orthorhombic In₂AlAs₂Sb (Imm2) by PET-OMat-S (machine-learned potential) → volume 29.7 Å³ per atom
tetragonal ZnCdSeTe (P4̄m2), 2 + 2 superlattice by PET-OMat-S (machine-learned potential) → volume 29.7 Å³ per atom
rhombohedral MoWO₆ (R3̄m), 2 + 2 superlattice by DFT-PBE → volume 14.0 Å³ per atom
orthorhombic Cd₂Mg₂SeTe₃ (Pmm2) by PET-OMat-S (machine-learned potential) → volume 33.5 Å³ per atom
trigonal MnCdAsI (P3m1) by MACE-MPA-0 (machine-learned potential) → volume 26.3 Å³ per atom
monoclinic Ga₂AlInO₆ (Pm), 2 + 2 superlattice by SevenNet-l3i5 (machine-learned potential) → volume 11.5 Å³ per atom
monoclinic RuPtNi₂Ge₄ (Pm) by DFT-PBEsol → volume 14.5 Å³ per atom
rhombohedral BiRuO₃ (R3c) by MACE-MPA-0 (machine-learned potential) → volume 12.8 Å³ per atom
orthorhombic Mo₂PtAg (Pmm2) by DFT-PBEsol → volume 15.3 Å³ per atom
tetragonal AlGaP₂ (P4̄m2), 3 + 3 superlattice by GFN1-xTB (tight binding) → volume 22.0 Å³ per atom
monoclinic Ni₄SiGe₃ (Pm) by DFT-PBE → volume 13.4 Å³ per atom
PbSnSSe (P4/mmm) by DFT-PBE → volume 27.5 Å³ per atom
tetragonal Sn₄TeSSe₂ (P4/mmm), 2 + 2 superlattice by SevenNet-l3i5 (machine-learned potential) → volume 28.3 Å³ per atom
cubic SnSiO₄ (F4̄3m) by SevenNet-l3i5 (machine-learned potential) → volume 22.8 Å³ per atom
Ge-I by Tersoff (force field) → volume 22.6 Å³ per atom; vs experiment: volume 22.64 Å³/atom (298 K, diffraction)
tetragonal Zr₂N (P4₂/mnm) by DFT-PBEsol → volume 15.7 Å³ per atom
monoclinic Co₄NiCu₃ (P2) by MACE-MPA-0 (machine-learned potential) → volume 11.3 Å³ per atom
trigonal Be₂YNbGe₂ (P3̄m1) by DFT-r2SCAN → volume 15.5 Å³ per atom
trigonal WMoSeSTe₂ (P3m1), 2 + 2 superlattice by PBE+D3(BJ) → volume 21.1 Å³ per atom
trigonal WMoS₂Te₂ (P3m1) by rev-vdW-DF2 → volume 21.2 Å³ per atom
2H-WSe₂ (P6₃/mmc) by optB88-vdW → volume 21.5 Å³ per atom; vs experiment: volume 20.15 Å³/atom (diffraction)
TiNbCo2Pt2Al2 (Pmmm), 1 + 1 superlattice by DFT-r2SCAN → volume 14.0 Å³ per atom
RbYF4 (R-3m) by DFT-PBEsol → volume 16.7 Å³ per atom
Ta3Nb3C2N4 (Pmm2), 2 + 2 superlattice by DFT-PBEsol → volume 10.8 Å³ per atom